Q: What does DFT-r2SCAN give for MoS2: monolayer MoS2 with 2 O and 1 H added, and 1 Mo removed, structure 8022d4?
A: The energy change from the start is 0.09 eV.

Q: What does DFT-HSE06 give for InCl3 (R-3c)?
A: The computed lowest direct bandgap is 3.41 eV.

Q: What does DFT-r2SCAN give for GaCl2 (Pnna)?
A: The mean atomic volume is 27.7 Å^3/atom.
Measurements on GaCl2 (Pnna) find a volume of 27.92 Å³/atom (diffraction).

Task: estimate the VASP (PBEsol, Makov-Payne) result for threefold vacancy beside Y in ZrO2 at Δμ(O) = −3.9 eV.
Answer: E_opt of the first trapped electron 1.77 eV, effective correlation energy U_eff 0.620 eV and E_bind 0.615 eV

Q: What does r2SCAN+rVV10 give for LaNiSi (No. 64)?
A: The mean atomic volume is 20.6 Å^3/atom.

Task: estimate the DFT-r2SCAN result for Ca₂NdMg₄Ge₄ (No. 71) (remark: 4f moments left out).
Answer: magnetization M 0.00 Bohr magnetons per atom

Task: estimate the DFT-r2SCAN result for LaRh (No. 63).
Answer: mean atomic volume 23.6 Å^3/atom

Q: What does DFT-PBE give for F–Si–Si–F dimers?
A: The strain and crowding energy E_strain+crowding is 0.33 eV per dimer and the ionization potential (IP) is 6.40 eV.

Task: estimate the DFT-r2SCAN result for Cu5Sn2S7 (C2).
Answer: magnetization M 0.00 Bohr magnetons per atom

Task: estimate the r2SCAN+rVV10 result for InCrO4Cl (C2/m).
Answer: mean atomic volume 16.5 Å^3/atom

Task: estimate the DFT-r2SCAN result for Ti₂Nb₃Ge₃ (No. 63).
Answer: ΔEf -0.61 eV per atom

Task: estimate the r2SCAN+rVV10 result for Sr2InN (Cmcm).
Answer: mean atomic volume 25.6 Å^3/atom